First-principles data

HSE06@PBE run on Al3Ga2In3N8 in P3m1, +2.4% uniaxial strain along [11-20] finished: calculated bandgap = 1.47 eV
DFT-PBEsol run on AlGaNAs in P3m1 finished: calculated density = 4.807 g/cm³, avg. NN distance rNN = 2.083 angstrom, a-axis lattice constant = 3.519 angstrom, c lattice constant = 5.980 angstrom, mean As-site bond distance (CN = 4) = 2.361 angstrom
vdW-DF2 run on TiHfSnPbO6 in F-43m finished: hole effective mass mh* harmonically averaged over directions = 0.443 m_0
MACE-MPA-0+D3(BJ) (machine-learned potential) run on Hg3Cd3SSe5 in P3m1 finished: enthalpy of formation = -0.39 eV/atom
DFT-PBEsol run on Bi2RuFeO6 in R3, +3% biaxial strain in the (0001) plane, other dimensions held finished: electronic DOS in a window of about ±0.2 eV centered on the Fermi energy = 0.718 states/eV per atom, largest on-site spin moment = 3.647 Bohr magnetons, mean in-plane stress σ∥ (positive = tensile) = 10.23 GPa
SCAN run on RuCo in Pm-3m (remark: doubtful) finished: enthalpy of formation = 0.22 eV/atom
DFT-r2SCAN run on perovskite TiLaO3 in Pnma (remark: doubtful: a missing or small moment may come from starting with too little spin, or none) finished: calculated bandgap = 0.00 eV; vs measured: band gap = 0.1 eV (300 K, optical conductivity)
DFT (LDA) run on In2GaP3 in Imm2 (remark: without LO-TO splitting) finished: highest Γ-point phonon frequency = 372 cm⁻¹
DFT-PBEsol run on Zn4Mg3O7 in Cm, Cm order with 52% unlike pairs finished: volume = 11.9 Å³/atom
PBE+D3(BJ) run on Sn2S3Se in P21/m, -2.25% biaxial strain in the (001) plane, other dimensions held finished: avg. NN distance rNN = 2.583 angstrom, shortest Se nearest-neighbour distance = 2.674 angstrom, longest Se–X distance (X = first-shell neighbor) = 2.681 angstrom
DFT-PBE run on δ′-Ti2N, -1.6% biaxial strain in the (001) plane finished: a-axis lattice constant = 4.082 angstrom, c lattice constant = 8.956 angstrom, calculated density = 4.884 g/cm³, avg. NN distance rNN = 2.049 angstrom, shortest N nearest-neighbour distance = 2.049 angstrom, longest N–X distance (X = first-shell neighbor) = 2.064 angstrom; vs measured: unstrained Ti2N (I41/amd): a = 4.149, c = 8.786 Å (powder neutron diffraction); unstrained Ti2N (P42/mnm): density = 4.91 g/cm³ (X-ray density)
GW (G0W0 from PBE) run on Ga2InP3 in Imm2, +2% biaxial strain in the (001) plane, other dimensions held finished: calculated lowest direct bandgap = 1.740 eV